First-principles data

r2SCAN gives RhFe4Si (103) in P4/mmm an electron work function of 4.65 eV.
r2SCAN gives Zr4HfN (111) in C2/c an electron work function of 3.57 eV.
r2SCAN gives the (001) surface of perovskite SrIrO3 in Pnma an electron work function of 3.36 eV. Measurements on SrIrO3 (orthorhombic perovskite, Pnma) find a work function of 5.3 eV (film, XPS secondary electron cut-off).
r2SCAN gives Ti10Si3As3 (10-10) in P-62m an electron work function of 4.44 eV.
r2SCAN predicts that the (001) surface of Sc3RuC4 in Immm has an electron work function of 2.16 eV.
r2SCAN predicts that Heusler AlTiCo2 (210) has an electron work function of 4.09 eV.
r2SCAN predicts that the (001) surface of TiW2Si6 in C222 has an electron work function of 4.44 eV.
r2SCAN predicts that SnHf2N MAX phase (10-12) has an electron work function of 3.86 eV.
r2SCAN gives Ni12Mn3Ta (111) in Im-3m an electron work function of 4.75 eV.
r2SCAN gives Pd6Si (100) in Cmcm an electron work function of 4.52 eV.
r2SCAN+rVV10 gives Pd3Te2 (110) in Cmcm an electron work function of 4.85 eV.
r2SCAN predicts that SnCo4Mn3 (114) in I4/mmm has an electron work function of 4.37 eV.
r2SCAN+rVV10 predicts that Ag6BaGe2 (102) in P4/mmm has an electron work function of 3.76 eV.
r2SCAN gives ZnSc2Ge2 (201) in P4/mbm an electron work function of 4.07 eV.
r2SCAN predicts that Al2Th (311) in Fd-3m has an electron work function of 3.66 eV.
r2SCAN gives the (010) surface of Fe13Ge2 in P-1 an electron work function of 4.26 eV.
r2SCAN predicts that L21 AlTaNi2 (211) (spin polarisation off) has an electron work function of 4.23 eV.
r2SCAN gives Ag3Sb (100) in Pmmn an electron work function of 4.35 eV.
r2SCAN gives CuNi3 (221) in Pm-3m an electron work function of 4.66 eV.
r2SCAN predicts that Fe2TiB4 (110) in Immm has an electron work function of 4.57 eV.
r2SCAN predicts that τ4-Al3FeSi2 (100) in Pbcn (spin polarisation off) has an electron work function of 4.62 eV.
r2SCAN+rVV10 predicts that Y5SiTe4 (001) in I4/m has an electron work function of 3.06 eV.
r2SCAN predicts that Y5SbSe4 (105) in Immm has an electron work function of 2.92 eV.
r2SCAN+rVV10 predicts that the (001) surface of Ta5Se2 in I4/mmm has an electron work function of 3.89 eV.
r2SCAN+rVV10 gives CaCu5-type Cu5Sr (11-20) an electron work function of 3.72 eV.
PBEsol gives CsCl-type PtSc (221) an electron work function of 3.44 eV.
r2SCAN predicts that Al6Fe5 (114) in Immm has an electron work function of 4.34 eV.
r2SCAN predicts that NiCo3 (0001) in P63/mmc has an electron work function of 4.93 eV.
r2SCAN+rVV10 predicts that Pd5Sr (21-31) in P6/mmm has an electron work function of 4.24 eV.
r2SCAN predicts that Pt2La5O12 (10-1) in C2/m has an electron work function of 3.59 eV.
PBEsol predicts that HgMg2 (101) in Pnma has an electron work function of 3.75 eV.
r2SCAN predicts that the (150) surface of CaNiIn4 in Cmcm (no spin) has an electron work function of 3.86 eV.